PBEsol predicts that hcp In (remark: doubtful) has a mean Fermi velocity of 13.35 10⁵ m/s.

PBEsol predicts that trigonal Sc₃YIn₂Ga₃P₉ (#157) has a formation energy of -0.6 eV/atom.

MACE-MPA-0 (machine-learned potential) predicts that trigonal Ti₄Al₂CP (#164) has an elastic constant C44 of 103.5 GPa.

In the lab, GeHfO4 (I41/a) shows a bulk modulus of 242 GPa. PBEsol predicts that orthorhombic GeHfO₄ (#65) has a bulk modulus of 228 GPa.

LDA gives tetragonal CsKWF₆ (#129) a volume of 16 Å³/atom.

In experiments on Li4RhH4 (I4/m), c = 4.09 Å (single crystal, single-crystal X-ray precession photographs). PBEsol gives Li4RhH4 (I4/m) (remark: doubtful) a lattice constant c of 4.073 Å.

Experimentally, unstrained Nd2NiO4 (I4/mmm) has a volume of 12.96 Å³/atom (diffraction). PET-OMat-S (machine-learned potential) gives Nd2NiO4 (I4/mmm) (-2% biaxial strain in the (110) plane) a volume of 14 Å³/atom.

PBEsol predicts that monoclinic Rb₄Pd₃Ni₃S₈ (#5) (+2% biaxial strain parallel to (001), zero out-of-plane strain) (remark: doubtful) has a hole mass (harmonic mean over directions) of 3.746 m_e.